tetragonal TaVFe4Ga2 (No. 139) by PBEsol → single-crystal elastic constant C33 367.0 GPa, single-crystal elastic constant C44 136.0 GPa, ν_VRH 0.282, longitudinal wave speed c_L in a polycrystal 6.232 km/s, transverse elastic wave velocity in the polycrystal 3.433 km/s, elastic Debye temperature θ_D 498.5 K
tetragonal SiTe2 (No. 122) by PBEsol → volume per atom 32.4 Å^3/atom
rhombohedral ordered In0.8Ga0.2P0.4Sb0.6 (No. 160), same cell size and shape as In4GaAs2Sb3 by r²SCAN (remark: without LO-TO splitting) → highest phonon wavenumber at q = 0 (without LO–TO splitting) 297 cm-1
HgZnSn2P4 (I-4) by PET-OMAD-S (machine-learned potential) → single-crystal elastic constant C44 43.83 GPa, ν_VRH 0.292, longitudinal wave speed c_L in a polycrystal 4.489 km/s, transverse elastic wave velocity in the polycrystal 2.431 km/s, elastic Debye temperature θ_D 281.7 K
rhombohedral PtFe3 (No. 166) by PBEsol+SOC → net magnetic moment μ 2.10 μ_B/atom [observed: Fe0.75Pt0.25 (Pm-3m): saturation moment per atom 2.15 μB]
tetragonal CuIn4AlS8 (No. 111) by HSE06 → softest optical mode frequency at q = 0 (negative if unstable) 52.82 cm-1
trigonal WRu3N4 (No. 156) by PET-OMat-S (machine-learned potential) (remark: without LO-TO splitting) → highest phonon wavenumber at q = 0 (without LO–TO splitting) 780 cm-1
Al7P2As5 (R3m) by PBEsol → ΔH_f -0.47 eV atom⁻¹
triclinic Hf2Nb3V3S12 (No. 1) by HSE03 (remark: doubtful) → hole effective mass (harmonic mean over directions) 3.742 m_e
tetragonal ordered Sc0.5Al0.5N (No. 129), under 1.5 GPa by HSE06 (remark: without LO-TO splitting) → highest phonon wavenumber at q = 0 (without LO–TO splitting) 819 cm-1
tetragonal ordered Mg0.2Hg0.8S0.6Te0.4 (No. 119) by r²SCAN → softest optical mode frequency at q = 0 (negative if unstable) 18.16 cm-1
SrNiSi (P4/nmm) by HSE06 (remark: without LO-TO splitting) → highest phonon wavenumber at q = 0 (without LO–TO splitting) 352 cm-1
hexagonal Ge3C (No. 186) by r²SCAN+rVV10 → DOS within ~0.2 eV of E_F 0.132 states/eV per atom
Au3Pd (P63/mmc), on the lattice of Au3Cu by PBEsol → phonon-limited in-plane resistivity ρ_ab at room temperature 2.195 uOhm cm, ρ_ph(300 K) along c 2.676 uOhm cm, electron-phonon coupling constant λ 0.105, mean free path l_e of conduction electrons at room temperature 43.72 nm
HfNbMo (Imma) by r²SCAN → electron-phonon coupling constant λ 0.437, mean free path l_e of conduction electrons at room temperature 4.942 nm
CaPt2BP (I4mm) by optB86b-vdW → ΔH_f -0.66 eV atom⁻¹
tetragonal CuAuSn (No. 107) by r²SCAN → Drude ħω_p (rms average over x, y and z) 7.468 eV, Drude plasma frequency for light polarized in the basal plane 8.009 eV, c-axis Drude plasma frequency 6.246 eV, product of resistivity and electron mean free path, averaged over directions 10.88 10⁻¹⁶ Ω m², ρλ perpendicular to the c-axis 9.640 10⁻¹⁶ Ω m², ρ_0 × λ (∥ c) 14.65 10⁻¹⁶ Ω m²
tetragonal ordered Ga0.2Al0.8P (No. 119) by PBEsol → softest optical mode frequency at q = 0 (negative if unstable) 86.35 cm-1, average ε_∞ 8.734, static refractive index n(0) averaged over directions 2.955, birefringence n_∥ − n_⊥ relative to the optic axis -0.006
cubic CaTiF6 (No. 225), +2% [110] uniaxial strain by HSE06 → calculated lowest direct bandgap 7.044 eV
cubic ZrRuPdGa (No. 216) by r²SCAN-L → volume per atom 16.1 Å^3/atom
rhombohedral ordered In0.2Al0.8P0.2As0.8 (No. 160), -0.75% [0001] uniaxial strain by HISS → calculated band-gap energy 1.75 eV
rhombohedral Zr2ZnN (No. 166) by PET-OMat-S (machine-learned potential) → single-crystal elastic constant C44 73.26 GPa, ν_VRH 0.247, longitudinal wave speed c_L in a polycrystal 5.639 km/s, transverse elastic wave velocity in the polycrystal 3.268 km/s, elastic Debye temperature θ_D 426.2 K
trigonal RbMoSeO6 (No. 149), +1% [11-20] uniaxial strain by r²SCAN → DOS within ~0.2 eV of E_F 0.189 states/eV per atom, strain-induced change in total energy -0.009 meV/atom, axial stress under uniaxial loading (tensile positive) 1.012 GPa
tetragonal HfAu (No. 123) by N12 → ρλ perpendicular to the c-axis 5.632 10⁻¹⁶ Ω m², ρ_0 × λ (∥ c) 8.769 10⁻¹⁶ Ω m²
monoclinic Ga4Al2SbAs5 (No. 5) by HISS → volume per atom 19.1 Å^3/atom
tetragonal Ba4Sr2ZrO8 (No. 139) by SOGGA (remark: doubtful: it includes the strain energy of another functional's geometry) → ΔH_f -2.82 eV atom⁻¹
rhombohedral ordered HgS0.2Se0.2Te0.6 (No. 160), -2% [0001] uniaxial strain by HSE06 → calculated band-gap energy 0.00 eV
rhombohedral AuCrS2 (No. 166), -2% biaxial strain parallel to (10-10) by HSE06 → calculated band-gap energy 1.74 eV
orthorhombic SbF3 (No. 63) by MS2 → calculated band-gap energy 3.79 eV [observed: SbF3 (Ama2): optical gap 4.3 eV (UV-vis-NIR absorption edge)]
tetragonal Ti3CuZn2 (No. 123) by r²SCAN+rVV10 → volume per atom 14.8 Å^3/atom
CrB-type YSi (No. 63) by PBEsol (remark: without LO-TO splitting) → highest phonon wavenumber at q = 0 (without LO–TO splitting) 350 cm-1
β-Ge3N4 (P63/m) by AM05 → calculated lowest direct bandgap 2.225 eV